First-principles data

Formula & Space group & System & Method & Remark & Result & measured \\
\hline
Tl2CuMnCl6 & C2/m, No. 12 & uud state & PBEsol & - & mean distance to the nearest neighbour 2.589 Å & - \\
Ta4Au & I4/m, No. 87 & - & SevenNet-0 (machine-learned potential) & doubtful: it relaxed to a cell whose proportions differ from the given one's by over 8% & elastic constant C44 37.30 GPa; Poisson's ratio (Hill average) 0.446; longitudinal speed of sound in a polycrystal 3.463 km/s; transverse speed of sound in a polycrystal 1.081 km/s; elastic Debye temperature 138.7 K & - \\
Sr6SnO8 & Fm-3m, No. 225 & - & PBEsol & - & bulk modulus 91 GPa & - \\
Nb5MoRu4 & P4/mmm, No. 123 & - & SevenNet-l3i5 (machine-learned potential) & - & shear modulus (Hill average) 22.57 GPa; Young's modulus (Hill average) 65.58 GPa; elastic constant C11 239.7 GPa; elastic constant C12 234.3 GPa; elastic constant C13 221.4 GPa; elastic constant C33 256.3 GPa & - \\
CdAu5P & P4/mmm & - & PET-OMat-S (machine-learned potential) & - & formation energy 0.00 eV/atom & - \\
Ca2AlTaO6 & Fm-3m & - & WC & - & mean electron effective mass 0.74 m_e & - \\
AgHg2GaSe3S & Cm & - & r2SCAN & - & formation energy -0.39 eV/atom & - \\
α-SnO & P4/nmm & - & rVV10 & - & volume 18.7 Å³/atom & volume 18.13 Å³/atom (296 K, diffraction) \\
C14H24Pb2 & C2/m, No. 12 & - & HSE06+D3 & - & calculated smallest direct gap 5.521 eV & - \\
Mg2CdHgSe4 & I-42m, No. 121 & - & r2SCAN & without LO-TO splitting & highest zone-center phonon frequency 279 cm-1 & - \\
InBr & Cmcm, No. 63 & - & r2SCAN & - & lowest optical phonon at the zone centre (negative if imaginary) 19.44 cm⁻¹ & - \\
Fe3CoNi8 & Cmmm, No. 65 & +0.5% (001) biaxial strain & r²SCAN+rVV10 & - & net magnetic moment 1.38 μB/atom & - \\
NaHf2Cl6 & P-31m, No. 162 & - & PBEsol & without LO-TO splitting & highest zone-center phonon frequency 294 cm-1 & - \\
Ni2MoS2Se4 & P3m1, No. 156 & lattice fixed to that of V2MoS2Se4 & r²SCAN+rVV10 & - & reflectance at 589 nm 32.56 %; refractive index at 589 nm 2.905; extinction coefficient at 589 nm 1.407; refractive index at 193 nm 1.467; extinction coefficient at 193 nm 1.899 & - \\
CuHg2GaSe3S & Cc & - & r2SCAN & - & formation energy -0.41 eV/atom & - \\
Ni2Pt & P-3m1, No. 164 & lattice fixed to that of Ir2Pt & rMS-RPBEl & - & net magnetic moment 0.66 μB/atom & - \\
ScHfNO2 & I212121, No. 24 & biaxially strained by +2% in the (001) plane, cell otherwise fixed & r2SCAN & - & mean electron effective mass 0.71 m_e & - \\
Mg4Zn3CdSe8 & C2, No. 5 & - & PBEsol & - & hole mass (harmonic mean over directions) 0.355 m_e & - \\
Ir4B & R-3m, No. 166 & lattice fixed to that of Pt4B & WC & - & density of states within about 0.2 eV of the Fermi level 1.000 states/eV per atom & - \\
Pb2Cd2S3Se & R3m & - & GW (G0W0@r²SCAN) & - & calculated band gap 1.24 eV & - \\
CoPtPd2Si5 & P3m1, No. 156 & - & PET-OMat-S (machine-learned potential) & - & volume 15.5 Å³/atom & - \\
AgInSe2 & Amm2, No. 38 & - & r2SCAN & - & volume 28.3 Å³/atom & AgInSe2 (I-42d): volume 27.00 Å³/atom (diffraction) \\
Ta2Sn3Te10 & P-3m1, No. 164 & - & rev-vdW-DF2 & - & volume 29.9 Å³/atom & - \\
AlPb2TaO6 & Fm-3m, No. 225 & - & PBEsol & - & bulk modulus 188 GPa & - \\
delafossite CuScO2 & R-3m & - & HSE06 & - & lattice constant a 3.223 Å; lattice constant c 17.05 Å; density 4.563 g/cm³; mean distance to the nearest neighbour 1.903 Å & a = 3.22, c = 17.099 Å (delafossite) \\
B2AsSb & R3m & on the lattice of B2PSb & r2SCAN & - & shear modulus (Hill average) 117.8 GPa; Young's modulus (Hill average) 282.5 GPa; elastic constant C11 323.9 GPa; elastic constant C12 76.41 GPa; elastic constant C13 62.17 GPa & - \\
Mo2WSe6 & C2/m, No. 12 & - & LDA & - & calculated band gap 0.00 eV & - \\
MnFe4Pt3 & Pm, No. 6 & +2% (001) biaxial strain & BLYP & - & net magnetic moment 0.00 μB/atom & - \\
V3Fe2 & C2/m, No. 12 & - & r2SCAN & - & formation energy 0.08 eV/atom & - \\
ordered Ta1.5Nb0.5O5 & Cm, No. 8 & biaxially strained by +1.6% in the (001) plane, cell otherwise fixed & GW (G0W0@r²SCAN) & - & calculated band gap 3.08 eV & - \\
MgTiHgGa & Pmmm, No. 47 & - & PBEsol+DMFT & - & largest lasting moment of a d shell in the paramagnet 0.343 μB; largest instantaneous moment of a d shell 1.759 μB; mass enhancement of the quasiparticles 1.324 & - \\
SnCdO2 & P21/m, No. 11 & - & r2SCAN & - & formation energy -1.25 eV/atom & - \\